Formula & Space group & Case & Method & Remark & Result & experiment \\
\hline
TlCsAs$_2$F$_{12}$ & P$\bar{1}$ & - & WC & - & conduction-band effective mass 1.10 m0 & - \\
rhombohedral bismuth ferrite & - & - & r2SCAN & - & mean atomic volume 12.4 Å³ per atom & volume 12.47 Å³/atom (295 K, diffraction) \\
PbSiGe$_2$ & P$\bar{4}$m2 & - & PBEsol & - & average DOS within approximately ±0.2 eV of the Fermi level 0.115 states/eV per atom & - \\
In2PBr & - & sheet, +2.4% biaxial strain in its plane & PBEsol & doubtful: the k-points may have missed a band edge, or a crossing of bands & ionisation energy 5.69 eV & - \\
Tl$_2$Ni$_3$CrSe$_4$ & P$\bar{4}$m2 & - & rev-vdW-DF2 & - & average DOS within approximately ±0.2 eV of the Fermi level 0.947 states/eV per atom; spin polarization near the Fermi level 35.74 %; maximum site-projected spin moment 2.655 Bohr magnetons & - \\
glaserite-type Cr$_2$NaK$_3$O$_8$ & - & - & PET-OMAD-S (machine-learned potential) & without LO-TO splitting & highest phonon wavenumber at q = 0 (without LO–TO splitting) 969 cm-1 & highest zone-centre phonon 943.5 cm⁻¹ (powder, 297 K, infrared absorption) \\
BiPb$_2$Hf$_2$Sr$_2$ & Cc & [001]–[010] shear strain: +3% & PET-OMAD-S (machine-learned potential) & - & elastic strain energy 1.113 meV per atom; shear stress component 0.414 GPa & - \\
Mo$_3$Nb & Cmmm & ε = +2% along [010], all other strain components zero & PET-OMat-S (machine-learned potential) & - & elastic strain energy 6.713 meV per atom; uniaxial tensile stress (negative in compression) 6.420 GPa & - \\
Zn$_2$Cd$_3$MgO$_6$ & Cm & +1.6% biaxial strain parallel to (001) & PBE & - & longest Zn–X distance (X = first-shell neighbor) 2.054 Å; relative change in the (001) interplanar spacing -2.314 % & - \\
Sc$_2$TaMg & Pmm2 & 8 GPa & PBEsol & - & calculated electronic band gap 0.00 eV & - \\
3R-molybdenum diselenide & - & - & LDA & - & calculated electronic band gap 0.71 eV & MoSe2 (3-layer polytype, R3m): optical gap 1.4 eV (nanostructure, 2 layers, 4 K, photoluminescence) \\
RhRu$_{11}$ & Amm2 & -2.4% biaxial strain parallel to (010) & r2SCAN & - & longest Rh–X distance (X = first-shell neighbor) 2.750 Å; relative change in the (010) interplanar spacing 1.749 % & - \\
Al$_2$LuScO$_6$ & P2$_1$/c & - & PBEsol & - & mean atomic volume 10.9 Å³ per atom & - \\
Ni$_8$CoFe$_3$ & Pmmm & -3.6% biaxial strain parallel to (001) & MEAM (force field) & - & elastic strain energy 29.07 meV per atom; average of the two in-plane principal stresses (tension taken as positive) -12.14 GPa & - \\
NaK$_2$Cl$_3$ & P$\bar{3}$m1 & +0.75% biaxial strain parallel to (0001) & PBEsol & - & relative change in the (0001) interplanar spacing -0.702 % & - \\
NbTiO$_4$ & P2$_1$ & - & PBE & - & average DOS within approximately ±0.4 eV of the Fermi level 0.348 states/eV per atom; spin polarization near the Fermi level 42.30 %; maximum site-projected spin moment 0.682 Bohr magnetons & - \\